Relaxed structures from a DFT study of interstitial Mo in Ta3N5 (Cmcm)

They can include metastable forms and reference structures, such as a clean host or a free molecule. Learned potentials proposed many of the starting structures, and made any amorphous part.

A periodic cell (MoN50Ta30, charge +1, atomic moments summing to 0.9 μB), relaxed in r2SCAN with forces of up to 0.13 eV/Å left:
81
Lattice="0 -10.2616 0 0 0 10.2984 -9.6807 -5.1308 0" pbc="T T T"
Ta -7.782 -11.647 0.611
Ta -3.846 -11.64 0.613
Ta -5.814 -6.461 0.597
Ta -1.95 -6.51 0.63
Ta -0.001 -1.379 0.636
N -7.738 -7.099 0.736
N -3.9 -7.099 0.731
N -0.029 -7.082 0.783
N -1.924 -1.972 0.77
N -5.812 -12.037 0.927
N -0.047 -9.784 1.207
N -1.906 -4.658 1.212
N -5.81 -4.596 1.161
N -7.505 -9.764 1.254
N -4.112 -9.768 1.253
N -7.795 -12.868 2.574
Mo -5.846 -10.437 2.578
Ta -0.036 -8.269 2.57
Ta -3.978 -8.159 2.57
Ta -7.662 -8.144 2.575
N -2.001 -7.583 2.571
N -9.646 -7.536 2.573
N -5.821 -7.255 2.572
Ta -5.819 -3.118 2.572
Ta -1.927 -3.144 2.572
N -3.829 -2.574 2.574
N -7.509 -9.76 3.892
N -4.111 -9.77 3.892
N -0.048 -9.784 3.94
N -1.904 -4.658 3.935
N -5.796 -4.599 3.982
N -5.816 -12.043 4.226
N -7.739 -7.098 4.407
N -3.901 -7.102 4.413
N -0.032 -7.085 4.361
N -1.925 -1.971 4.374
Ta -7.786 -11.648 4.536
Ta -3.848 -11.642 4.534
Ta -1.952 -6.511 4.517
Ta -0.004 -1.377 4.511
Ta -5.815 -6.462 4.553
Ta -7.754 -8.883 5.782
Ta -3.885 -8.878 5.78
Ta -0.008 -8.907 5.767
Ta -5.818 -3.781 5.798
Ta -1.946 -3.77 5.763
N -7.74 -13.384 5.88
N -1.946 -8.304 5.896
N -5.815 -8.247 5.924
N -0.002 -3.168 5.897
N -3.89 -3.128 5.89
N -7.825 -10.735 6.361
N -3.817 -10.732 6.362
N -9.652 -5.616 6.38
N -5.832 -5.573 6.424
N -1.985 -5.619 6.375
N -5.815 -12.895 7.721
Ta -7.753 -12.254 7.725
Ta -3.863 -12.256 7.722
N -7.75 -7.87 7.722
N -3.874 -7.859 7.722
N -0.005 -7.834 7.723
Ta -5.808 -7.16 7.721
Ta -1.925 -7.14 7.723
N -1.939 -2.704 7.722
Ta -0.01 -2.013 7.722
N -5.817 -5.578 9.022
N -7.822 -10.735 9.084
N -3.819 -10.733 9.082
N -9.654 -5.616 9.064
N -1.98 -5.619 9.069
N -5.816 -8.247 9.519
N -0.002 -3.169 9.549
N -7.737 -13.384 9.564
N -1.946 -8.304 9.553
Ta -5.817 -3.785 9.634
N -3.891 -3.127 9.558
Ta -7.753 -8.878 9.662
Ta -3.885 -8.877 9.657
Ta -0.011 -8.906 9.674
Ta -1.948 -3.768 9.679

A periodic cell (MoN50Ta30, charge +3, net moment 1 μB), relaxed in HSE06 with forces of up to 0.18 eV/Å left:
81
Lattice="0 -10.2616 0 0 0 10.2984 -9.6807 -5.1308 0" pbc="T T T"
Ta -7.803 -11.664 0.582
Ta -3.834 -11.662 0.579
Ta -5.815 -6.47 0.612
Ta -1.953 -6.506 0.621
Ta -0.006 -1.378 0.626
N -7.743 -7.139 0.746
N -3.901 -7.13 0.745
N -0.031 -7.084 0.778
N -1.928 -1.97 0.768
N -5.815 -12.029 0.932
N -0.026 -9.78 1.202
N -1.939 -4.651 1.206
N -5.815 -4.593 1.162
N -7.443 -9.795 1.289
N -4.164 -9.796 1.275
N -7.792 -12.775 2.575
Mo -5.811 -10.482 2.58
Ta -0.037 -8.266 2.571
Ta -7.715 -8.158 2.572
Ta -3.95 -8.17 2.57
N -1.991 -7.587 2.571
N -9.664 -7.546 2.571
N -5.832 -7.307 2.572
Ta -5.838 -3.119 2.573
Ta -1.949 -3.137 2.572
N -3.851 -2.489 2.573
N -7.442 -9.797 3.857
N -4.153 -9.801 3.864
N -0.022 -9.78 3.946
N -1.932 -4.652 3.941
N -5.809 -4.598 3.984
N -5.816 -12.036 4.224
N -7.744 -7.143 4.396
N -3.902 -7.134 4.398
N -0.035 -7.087 4.368
N -1.927 -1.971 4.376
Ta -5.818 -6.475 4.537
Ta -1.955 -6.507 4.525
Ta -0.008 -1.378 4.524
Ta -7.806 -11.668 4.563
Ta -3.836 -11.664 4.566
Ta -7.74 -8.863 5.792
Ta -3.886 -8.865 5.788
Ta -0.016 -8.909 5.767
Ta -5.816 -3.788 5.804
Ta -1.934 -3.775 5.766
N -7.732 -13.358 5.874
N -9.678 -8.292 5.901
N -1.947 -8.297 5.901
N -5.811 -8.231 5.926
N -3.892 -3.105 5.886
N -7.847 -10.722 6.345
N -3.791 -10.723 6.353
N -9.655 -5.616 6.374
N -5.827 -5.578 6.407
N -1.979 -5.62 6.368
N -9.676 -12.956 7.723
N -5.815 -12.891 7.723
Ta -7.753 -12.231 7.723
Ta -3.857 -12.238 7.721
N -7.743 -7.891 7.723
N -3.876 -7.882 7.721
Ta -5.8 -7.149 7.721
Ta -1.912 -7.14 7.724
N -1.941 -2.699 7.724
Ta -0.017 -2.01 7.723
N -5.819 -5.581 9.037
N -7.84 -10.721 9.098
N -3.787 -10.722 9.09
N -9.652 -5.615 9.07
N -1.971 -5.618 9.073
N -9.679 -8.292 9.547
N -1.946 -8.294 9.547
N -5.812 -8.228 9.518
N -7.731 -13.357 9.571
Ta -5.816 -3.79 9.63
N -3.896 -3.101 9.562
Ta -7.741 -8.859 9.651
Ta -3.888 -8.866 9.654
Ta -0.017 -8.907 9.675
Ta -1.936 -3.772 9.677

A periodic cell (MoN50Ta30, charge +1, net moment 1 μB), relaxed in HSE06 with forces of up to 0.19 eV/Å left:
81
Lattice="0 -10.2616 0 0 0 10.2984 -9.6807 -5.1308 0" pbc="T T T"
Ta -3.948 -11.657 0.526
Ta -7.777 -11.606 0.612
Ta -5.839 -6.457 0.632
Ta -1.955 -6.49 0.606
Ta -0.01 -1.341 0.616
N -5.856 -12.207 0.764
N -7.768 -7.079 0.771
N -3.902 -7.058 0.776
N -0.026 -7.087 0.762
N -1.953 -1.888 0.838
N -7.752 -9.758 1.219
N -3.78 -9.724 1.226
N -0.09 -9.745 1.238
N -5.825 -4.604 1.224
N -1.956 -4.644 1.189
Ta -5.822 -13.321 2.579
N -7.759 -12.697 2.581
Mo -2.566 -10.864 2.591
Ta -7.758 -8.241 2.577
Ta -0.016 -8.204 2.579
Ta -3.885 -8.135 2.579
N -9.674 -7.611 2.58
N -5.833 -7.499 2.581
N -1.952 -7.512 2.578
Ta -1.888 -3.18 2.579
N -3.854 -2.33 2.58
N -7.748 -9.758 3.942
N -0.118 -9.751 3.916
N -3.773 -9.724 3.943
N -5.831 -4.604 3.943
N -1.959 -4.648 3.967
N -1.957 -1.897 4.331
N -5.856 -12.204 4.394
N -7.767 -7.079 4.388
N -3.9 -7.059 4.385
N -0.025 -7.091 4.398
Ta -5.84 -6.461 4.529
Ta -0.01 -1.345 4.546
Ta -3.952 -11.661 4.644
Ta -7.777 -11.605 4.55
Ta -1.957 -6.492 4.563
Ta -7.766 -8.862 5.771
Ta -3.905 -8.862 5.779
Ta -0.033 -8.853 5.774
Ta -5.854 -3.746 5.785
Ta -1.951 -3.741 5.754
N -7.775 -13.392 5.923
N -5.825 -8.253 5.912
N -1.962 -8.241 5.926
N -3.894 -3.118 5.925
N -0.022 -3.116 5.912
N -7.785 -10.715 6.375
N -3.93 -10.698 6.413
N -9.677 -5.582 6.362
N -5.833 -5.585 6.379
N -1.944 -5.566 6.39
N -5.836 -12.934 7.733
Ta -3.877 -12.25 7.736
Ta -7.758 -12.246 7.731
N -7.762 -7.808 7.732
N -3.893 -7.802 7.731
N -0.025 -7.813 7.728
Ta -5.826 -7.117 7.732
Ta -1.95 -7.114 7.729
N -1.952 -2.649 7.728
Ta -0.014 -1.982 7.728
N -7.781 -10.714 9.084
N -3.927 -10.696 9.053
N -5.838 -5.584 9.082
N -1.953 -5.57 9.068
N -0.009 -0.453 9.09
N -7.775 -13.394 9.541
N -1.962 -8.237 9.535
N -3.889 -3.117 9.541
N -0.025 -3.115 9.549
N -5.825 -8.254 9.552
Ta -7.766 -8.859 9.684
Ta -3.906 -8.859 9.681
Ta -0.031 -8.857 9.679
Ta -5.855 -3.742 9.675
Ta -1.95 -3.747 9.692

A periodic cell (MoN50Ta30), relaxed in HSE06 with forces of up to 0.13 eV/Å left:
81
Lattice="0 -10.2616 0 0 0 10.2984 -9.6807 -5.1308 0" pbc="T T T"
Ta -7.793 -11.622 0.62
Ta -3.82 -11.634 0.604
Ta -5.81 -6.563 0.6
Ta -1.932 -6.483 0.61
Ta -0.006 -1.346 0.596
N -3.855 -7.068 0.749
N -7.771 -7.07 0.762
N -0.025 -7.132 0.76
N -1.907 -1.996 0.771
N -5.807 -11.791 0.86
Mo -5.808 -9.611 1.145
N -8.012 -9.757 1.23
N -3.609 -9.767 1.224
N -0.018 -9.767 1.22
N -5.809 -4.591 1.206
N -1.937 -4.638 1.22
N -5.813 -7.838 2.486
N -7.742 -12.704 2.552
Ta -7.814 -8.221 2.584
Ta -3.817 -8.228 2.57
Ta -0.009 -8.245 2.566
N -1.896 -7.5 2.588
Ta -5.819 -3.148 2.59
Ta -1.945 -3.111 2.572
N -3.885 -2.435 2.554
N -0.05 -2.378 2.604
N -7.729 -9.781 3.934
N -3.876 -9.78 3.929
N -0.01 -9.769 3.936
N -5.814 -4.66 3.924
N -1.921 -4.639 3.934
N -5.814 -12.265 4.406
N -9.671 -12.231 4.394
N -7.74 -7.087 4.37
N -3.879 -7.088 4.362
N -1.956 -1.971 4.397
Ta -7.748 -11.634 4.543
Ta -3.874 -11.637 4.534
Ta -1.923 -6.485 4.533
Ta -0.016 -1.357 4.527
Ta -5.805 -6.494 4.586
Ta -3.874 -8.894 5.745
Ta -7.74 -8.891 5.752
Ta -0.004 -8.883 5.768
Ta -5.811 -3.735 5.774
Ta -1.933 -3.75 5.768
N -7.74 -13.416 5.917
N -9.672 -8.27 5.913
N -5.803 -8.297 5.923
N -1.939 -8.272 5.919
N -3.873 -3.153 5.909
N -7.73 -10.739 6.363
N -3.891 -10.74 6.359
N -5.801 -5.645 6.36
N -1.929 -5.598 6.369
N -0.021 -0.467 6.371
N -9.659 -12.954 7.722
N -5.803 -12.966 7.709
Ta -7.732 -12.261 7.733
Ta -3.858 -12.263 7.723
N -7.746 -7.817 7.738
N -3.864 -7.813 7.746
Ta -1.91 -7.131 7.727
N -1.947 -2.695 7.716
Ta -0.002 -2 7.721
Ta -5.797 -7.167 7.757
N -3.777 -10.741 9.039
N -5.816 -5.625 9.03
N -7.836 -10.738 9.05
N -9.662 -5.591 9.072
N -1.93 -5.594 9.073
N -1.891 -8.255 9.519
N -0.044 -3.118 9.517
N -7.704 -13.385 9.574
Ta -7.801 -8.892 9.643
Ta -3.825 -8.897 9.637
N -5.809 -8.441 9.637
Ta -5.812 -3.835 9.634
N -3.903 -3.127 9.571
Ta -9.676 -13.999 9.686
Ta -1.946 -3.746 9.692

A periodic cell (MoN50Ta30, charge +2, net moment 2 μB), relaxed in HSE06 with forces of up to 0.19 eV/Å left:
81
Lattice="0 -10.2616 0 0 0 10.2984 -9.6807 -5.1308 0" pbc="T T T"
Ta -7.805 -11.674 0.581
Ta -3.854 -11.666 0.581
Ta -5.826 -6.475 0.606
Ta -1.966 -6.517 0.625
Ta -0.014 -1.39 0.629
N -7.752 -7.134 0.746
N -3.912 -7.122 0.743
N -0.041 -7.098 0.777
N -1.938 -1.982 0.77
N -5.824 -12.081 0.893
N -0.041 -9.79 1.204
N -1.943 -4.662 1.207
N -5.827 -4.607 1.164
N -7.476 -9.797 1.26
N -4.136 -9.793 1.251
N -7.807 -12.792 2.575
Mo -5.821 -10.532 2.576
Ta -0.055 -8.275 2.571
Ta -7.694 -8.179 2.574
Ta -3.986 -8.187 2.571
N -9.662 -7.56 2.571
N -2.008 -7.603 2.572
N -5.841 -7.307 2.573
Ta -5.852 -3.121 2.573
Ta -1.955 -3.143 2.571
N -3.859 -2.507 2.573
N -7.48 -9.796 3.888
N -4.131 -9.796 3.893
N -0.037 -9.791 3.945
N -1.938 -4.662 3.939
N -5.822 -4.611 3.98
N -5.826 -12.083 4.257
N -7.752 -7.135 4.398
N -3.913 -7.125 4.401
N -0.044 -7.099 4.369
N -1.938 -1.982 4.373
Ta -5.828 -6.477 4.545
Ta -1.967 -6.517 4.522
Ta -0.015 -1.39 4.519
Ta -7.809 -11.675 4.565
Ta -3.854 -11.666 4.566
Ta -7.749 -8.878 5.778
Ta -3.898 -8.878 5.776
Ta -0.029 -8.916 5.768
Ta -5.823 -3.781 5.792
Ta -1.941 -3.782 5.764
N -7.751 -13.378 5.884
N -1.96 -8.304 5.9
N -5.821 -8.241 5.93
N -0.003 -3.17 5.899
N -3.892 -3.125 5.894
N -7.846 -10.735 6.353
N -3.816 -10.734 6.36
N -9.67 -5.625 6.371
N -5.833 -5.577 6.406
N -1.982 -5.628 6.367
N -5.824 -12.898 7.722
Ta -7.764 -12.251 7.723
Ta -3.866 -12.256 7.722
N -7.753 -7.881 7.723
N -3.885 -7.867 7.722
N -0.012 -7.84 7.723
Ta -5.811 -7.153 7.722
Ta -1.931 -7.149 7.723
N -1.944 -2.71 7.723
Ta -0.016 -2.018 7.722
N -5.828 -5.579 9.041
N -7.846 -10.736 9.091
N -3.817 -10.735 9.082
N -9.668 -5.625 9.071
N -1.975 -5.627 9.076
N -1.96 -8.304 9.547
N -5.821 -8.241 9.514
N -0.004 -3.169 9.548
N -7.751 -13.377 9.562
Ta -5.825 -3.782 9.642
N -3.894 -3.123 9.552
Ta -7.75 -8.875 9.665
Ta -3.901 -8.88 9.666
Ta -0.033 -8.917 9.675
Ta -1.942 -3.78 9.676

A periodic cell (MoN50Ta30, charge +2), relaxed in HSE06 with forces of up to 0.13 eV/Å left:
81
Lattice="0 -10.2616 0 0 0 10.2984 -9.6807 -5.1308 0" pbc="T T T"
Ta -7.791 -11.662 0.61
Ta -3.856 -11.661 0.61
Ta -5.822 -6.478 0.606
Ta -1.954 -6.519 0.623
Ta -0.016 -1.388 0.628
N -7.751 -7.132 0.743
N -3.907 -7.131 0.74
N -0.034 -7.099 0.78
N -1.94 -1.986 0.766
N -5.824 -12.05 0.937
N -0.048 -9.793 1.199
N -1.931 -4.666 1.204
N -5.821 -4.605 1.157
N -7.515 -9.789 1.275
N -4.143 -9.794 1.265
N -7.806 -12.847 2.574
Mo -5.844 -10.406 2.58
Ta -0.043 -8.283 2.571
Ta -7.711 -8.16 2.572
Ta -3.962 -8.174 2.57
N -1.998 -7.587 2.571
N -9.672 -7.543 2.572
N -5.834 -7.313 2.571
Ta -1.947 -3.159 2.572
Ta -5.836 -3.123 2.572
N -3.842 -2.561 2.573
N -7.518 -9.79 3.872
N -4.131 -9.797 3.875
N -0.047 -9.793 3.948
N -1.926 -4.668 3.944
N -5.815 -4.608 3.989
N -5.826 -12.055 4.217
N -7.753 -7.134 4.4
N -3.909 -7.134 4.402
N -0.036 -7.103 4.366
N -1.94 -1.988 4.378
Ta -7.794 -11.665 4.537
Ta -3.858 -11.661 4.536
Ta -5.825 -6.482 4.542
Ta -1.957 -6.52 4.524
Ta -0.02 -1.387 4.521
Ta -7.76 -8.881 5.79
Ta -3.893 -8.881 5.788
Ta -0.017 -8.915 5.766
Ta -5.827 -3.803 5.808
Ta -1.956 -3.778 5.763
N -7.741 -13.379 5.883
N -5.824 -8.252 5.924
N -1.954 -8.307 5.903
N -0.012 -3.17 5.902
N -3.907 -3.121 5.889
N -7.829 -10.737 6.345
N -3.824 -10.736 6.348
N -9.667 -5.624 6.374
N -5.836 -5.595 6.41
N -1.988 -5.628 6.368
N -5.824 -12.904 7.723
Ta -3.875 -12.252 7.722
Ta -7.757 -12.249 7.724
N -7.76 -7.887 7.722
N -3.885 -7.879 7.721
N -0.007 -7.833 7.723
Ta -5.814 -7.168 7.721
Ta -1.924 -7.146 7.723
N -1.954 -2.709 7.724
Ta -0.028 -2.016 7.723
N -5.828 -5.598 9.034
N -7.822 -10.736 9.099
N -3.818 -10.736 9.095
N -9.664 -5.623 9.07
N -1.981 -5.626 9.074
N -1.954 -8.306 9.544
N -5.825 -8.25 9.519
N -0.013 -3.171 9.544
N -7.74 -13.379 9.564
Ta -5.827 -3.805 9.628
N -3.91 -3.118 9.56
Ta -7.761 -8.876 9.652
Ta -3.894 -8.88 9.651
Ta -0.018 -8.912 9.676
Ta -1.957 -3.776 9.68

A periodic cell (MoN50Ta30, charge +3, net moment 3 μB), relaxed in HSE06 with forces of up to 0.19 eV/Å left:
81
Lattice="0 -10.2616 0 0 0 10.2984 -9.6807 -5.1308 0" pbc="T T T"
Ta -7.793 -11.662 0.592
Ta -3.841 -11.658 0.595
Ta -5.815 -6.497 0.603
Ta -1.94 -6.5 0.61
Ta -0.014 -1.371 0.618
N -7.75 -7.12 0.748
N -3.889 -7.115 0.745
N -0.022 -7.083 0.777
N -1.936 -1.962 0.775
N -5.816 -12.029 0.979
N -0.032 -9.777 1.199
N -5.815 -4.613 1.154
N -1.925 -4.649 1.202
N -7.471 -9.772 1.264
N -4.159 -9.77 1.262
N -7.783 -12.815 2.574
Mo -5.828 -10.473 2.574
Ta -0.022 -8.274 2.571
Ta -3.9 -8.152 2.571
Ta -7.747 -8.147 2.573
N -1.974 -7.576 2.571
N -9.67 -7.542 2.572
N -5.823 -7.377 2.572
Ta -5.832 -3.209 2.571
Ta -1.955 -3.146 2.571
N -3.854 -2.54 2.573
N -7.468 -9.772 3.883
N -4.163 -9.773 3.882
N -0.027 -9.777 3.948
N -1.919 -4.65 3.945
N -5.803 -4.615 3.995
N -5.818 -12.036 4.176
N -7.751 -7.12 4.394
N -3.889 -7.119 4.399
N -0.024 -7.086 4.368
N -1.936 -1.962 4.368
Ta -5.817 -6.5 4.545
Ta -1.94 -6.501 4.536
Ta -0.017 -1.37 4.531
Ta -7.793 -11.664 4.553
Ta -3.843 -11.659 4.551
Ta -7.75 -8.864 5.781
Ta -3.883 -8.862 5.78
Ta -0.009 -8.9 5.77
Ta -5.816 -3.797 5.823
Ta -1.942 -3.767 5.766
N -7.724 -13.361 5.873
N -1.942 -8.29 5.904
N -5.813 -8.228 5.918
N -0.004 -3.155 5.902
N -3.901 -3.099 5.878
N -7.83 -10.724 6.345
N -3.801 -10.723 6.346
N -9.658 -5.609 6.376
N -5.827 -5.59 6.409
N -1.98 -5.611 6.372
N -9.669 -12.951 7.723
N -5.811 -12.911 7.724
Ta -7.752 -12.228 7.723
Ta -3.856 -12.228 7.722
N -7.747 -7.879 7.723
N -3.875 -7.871 7.721
Ta -5.805 -7.158 7.721
Ta -1.916 -7.139 7.722
N -1.95 -2.692 7.723
Ta -0.014 -2.007 7.723
N -5.816 -5.593 9.036
N -7.826 -10.724 9.098
N -3.804 -10.723 9.096
N -9.655 -5.609 9.069
N -1.973 -5.611 9.069
N -1.942 -8.289 9.544
N -5.814 -8.229 9.526
N -0.006 -3.156 9.545
N -7.723 -13.36 9.573
Ta -5.816 -3.8 9.614
N -3.903 -3.098 9.571
Ta -7.752 -8.861 9.662
Ta -3.885 -8.863 9.662
Ta -0.012 -8.899 9.672
Ta -1.943 -3.766 9.677

A periodic cell (MoN50Ta30, charge +6), relaxed in DD-RSH-CAM with forces of up to 0.19 eV/Å left:
81
Lattice="0 -10.2616 0 0 0 10.2984 -9.6807 -5.1308 0" pbc="T T T"
Ta -7.741 -11.67 0.599
Ta -3.869 -11.644 0.598
Ta -5.72 -6.558 0.588
Ta -1.934 -6.51 0.607
Ta -0.084 -1.427 0.585
N -9.676 -12.29 0.737
N -5.814 -12.282 0.739
N -3.854 -7.083 0.774
N -1.951 -1.944 0.779
N -7.739 -9.736 1.101
N -3.852 -9.787 1.183
N -7.742 -6.72 1.207
N -1.952 -4.653 1.181
N -9.336 -14.933 1.311
N -6.139 -4.67 1.3
Ta -5.794 -13.301 2.552
N -7.749 -12.591 2.562
Ta -7.762 -8.456 2.56
Ta -3.872 -8.321 2.563
Ta -0.024 -8.164 2.552
N -5.775 -7.698 2.574
N -1.922 -7.554 2.563
Mo -7.751 -5.371 2.624
Ta -1.949 -3.189 2.565
N -0.029 -2.589 2.576
N -3.89 -2.463 2.563
N -9.305 -14.944 3.813
N -6.179 -4.686 3.809
N -3.851 -9.789 3.951
N -7.722 -9.743 4.027
N -7.746 -6.744 3.971
N -1.941 -4.656 3.956
N -9.672 -12.312 4.388
N -5.818 -12.308 4.391
N -3.845 -7.082 4.358
N -1.963 -1.947 4.357
Ta -7.742 -11.681 4.531
Ta -3.881 -11.646 4.532
Ta -1.925 -6.516 4.527
Ta -5.707 -6.576 4.551
Ta -0.103 -1.444 4.556
Ta -9.678 -13.991 5.807
Ta -3.878 -8.922 5.769
N -9.618 -8.218 5.819
N -5.86 -8.217 5.827
Ta -1.928 -3.794 5.778
Ta -5.806 -3.728 5.811
N -7.74 -13.368 5.902
Ta -7.744 -8.99 5.886
N -1.942 -8.298 5.9
N -3.857 -3.171 5.9
N -5.706 -5.599 6.315
N -0.098 -0.47 6.318
N -7.765 -10.778 6.409
N -3.931 -10.756 6.369
N -1.881 -5.624 6.374
N -9.678 -13.061 7.716
N -5.798 -13.054 7.712
Ta -7.734 -12.334 7.716
Ta -3.828 -12.282 7.721
N -7.74 -7.803 7.713
N -3.908 -7.823 7.717
Ta -1.964 -7.152 7.718
Ta -9.679 -7.07 7.719
Ta -5.787 -7.073 7.717
N -1.886 -2.691 7.717
N -7.743 -10.779 9.02
N -3.917 -10.749 9.058
N -5.704 -5.598 9.11
N -1.883 -5.62 9.057
N -0.089 -0.468 9.113
N -7.738 -13.37 9.532
Ta -7.742 -8.985 9.526
N -1.943 -8.296 9.538
N -3.855 -3.164 9.536
Ta -9.68 -13.993 9.644
N -9.615 -8.214 9.61
N -5.867 -8.212 9.604
Ta -5.809 -3.736 9.646
Ta -3.88 -8.912 9.664
Ta -1.924 -3.788 9.657

A periodic cell (MoN50Ta30, charge +5, net moment 1 μB), relaxed in DD-RSH-CAM:
81
Lattice="0 -10.2616 0 0 0 10.2984 -9.6807 -5.1308 0" pbc="T T T"
Ta -7.738 -11.644 0.607
Ta -3.869 -11.634 0.604
Ta -5.74 -6.556 0.57
Ta -1.93 -6.503 0.613
Ta -0.06 -1.423 0.568
N -9.671 -12.284 0.741
N -5.813 -12.283 0.74
N -3.851 -7.081 0.776
N -1.952 -1.944 0.777
N -7.736 -9.739 1.13
N -7.741 -6.823 1.069
N -3.86 -9.778 1.191
N -1.94 -4.645 1.19
N -9.305 -14.927 1.303
N -6.176 -4.665 1.298
Ta -5.811 -13.295 2.564
N -7.746 -12.52 2.567
Ta -7.758 -8.375 2.566
Ta -3.871 -8.285 2.565
Ta 0 -8.157 2.564
N -5.782 -7.634 2.568
N -1.915 -7.559 2.565
Mo -7.744 -5.346 2.578
Ta -1.947 -3.152 2.566
N -3.894 -2.46 2.565
N -0.02 -2.518 2.57
N -9.304 -14.932 3.827
N -6.178 -4.673 3.824
N -3.857 -9.779 3.943
N -1.93 -4.645 3.947
N -7.722 -9.742 4.007
N -7.743 -6.828 4.078
N -9.671 -12.291 4.389
N -5.814 -12.291 4.394
N -3.848 -7.08 4.355
N -1.955 -1.946 4.357
Ta -7.739 -11.649 4.528
Ta -3.871 -11.633 4.531
Ta -1.93 -6.504 4.526
Ta -5.739 -6.559 4.565
Ta -0.065 -1.425 4.566
Ta -9.668 -13.983 5.8
Ta -7.742 -8.955 5.848
Ta -3.866 -8.907 5.764
N -9.631 -8.212 5.845
N -5.842 -8.212 5.85
Ta -1.933 -3.779 5.77
Ta -5.811 -3.72 5.801
N -7.738 -13.355 5.913
N -1.933 -8.288 5.897
N -3.861 -3.162 5.9
N -5.696 -5.585 6.327
N -0.099 -0.455 6.329
N -7.758 -10.74 6.408
N -3.911 -10.745 6.366
N -1.897 -5.614 6.37
N -9.675 -13.035 7.718
N -5.799 -13.031 7.715
Ta -7.731 -12.299 7.716
Ta -3.825 -12.271 7.72
N -7.736 -7.777 7.718
N -3.892 -7.82 7.718
Ta -9.676 -7.073 7.717
Ta -5.782 -7.074 7.716
Ta -1.958 -7.139 7.718
N -1.897 -2.687 7.717
N -7.741 -10.742 9.028
N -3.904 -10.743 9.063
N -5.692 -5.584 9.102
N -1.891 -5.613 9.063
N -0.096 -0.454 9.103
N -7.737 -13.357 9.519
N -1.934 -8.289 9.54
N -3.86 -3.158 9.537
Ta -9.67 -13.982 9.638
Ta -7.74 -8.955 9.576
N -9.631 -8.211 9.589
N -5.846 -8.21 9.586
Ta -5.815 -3.723 9.638
Ta -3.866 -8.904 9.669
Ta -1.934 -3.777 9.664

A periodic cell (MoN50Ta30, charge +4, net moment 2 μB), relaxed in DD-RSH-CAM:
81
Lattice="0 -10.2616 0 0 0 10.2984 -9.6807 -5.1308 0" pbc="T T T"
Ta -7.738 -11.649 0.61
Ta -3.856 -11.632 0.6
Ta -5.754 -6.534 0.586
Ta -1.942 -6.5 0.608
Ta -0.042 -1.402 0.588
N -9.678 -12.27 0.746
N -5.808 -12.267 0.744
N -3.858 -7.092 0.768
N -1.944 -1.951 0.773
N -7.737 -9.749 1.135
N -7.739 -6.835 1.054
N -3.853 -9.782 1.191
N -1.952 -4.647 1.19
N -9.379 -14.914 1.287
N -6.102 -4.653 1.282
Ta -5.781 -13.281 2.565
N -7.746 -12.577 2.567
Ta -7.756 -8.357 2.565
Ta -3.888 -8.289 2.566
Ta -0.034 -8.144 2.565
N -5.776 -7.673 2.567
N -1.93 -7.538 2.566
Mo -7.744 -5.275 2.574
Ta -1.934 -3.154 2.566
N -0.025 -2.559 2.568
N -3.88 -2.439 2.566
N -9.373 -14.916 3.847
N -6.102 -4.658 3.848
N -3.845 -9.782 3.944
N -1.947 -4.648 3.947
N -7.724 -9.75 4.002
N -7.741 -6.842 4.093
N -9.679 -12.274 4.384
N -5.808 -12.271 4.388
N -3.858 -7.092 4.364
N -1.946 -1.955 4.362
Ta -7.74 -11.652 4.526
Ta -3.858 -11.632 4.534
Ta -5.756 -6.537 4.548
Ta -1.944 -6.502 4.53
Ta -0.045 -1.405 4.546
Ta -9.675 -13.993 5.79
Ta -7.742 -8.959 5.84
Ta -3.874 -8.9 5.762
Ta -1.925 -3.772 5.766
Ta -5.804 -3.73 5.789
N -7.737 -13.364 5.907
N -1.934 -8.287 5.9
N -9.632 -8.221 5.851
N -5.842 -8.221 5.859
N -3.86 -3.161 5.902
N -5.721 -5.59 6.335
N -0.078 -0.461 6.333
N -7.757 -10.748 6.404
N -3.91 -10.742 6.368
N -1.896 -5.61 6.372
N -9.674 -13.03 7.716
N -5.799 -13.025 7.716
Ta -7.73 -12.307 7.716
Ta -3.829 -12.271 7.718
N -7.737 -7.791 7.718
N -3.888 -7.818 7.717
Ta -9.669 -7.087 7.718
Ta -5.788 -7.088 7.715
Ta -1.952 -7.139 7.717
N -1.9 -2.683 7.718
N -7.741 -10.75 9.031
N -3.901 -10.74 9.062
N -5.719 -5.59 9.097
N -1.892 -5.609 9.061
N -0.068 -0.46 9.099
N -7.738 -13.365 9.526
N -1.935 -8.288 9.536
N -3.859 -3.159 9.534
Ta -9.678 -13.99 9.643
Ta -7.74 -8.959 9.584
N -9.631 -8.221 9.583
N -5.845 -8.22 9.579
Ta -5.806 -3.73 9.642
Ta -3.874 -8.897 9.671
Ta -1.926 -3.77 9.665
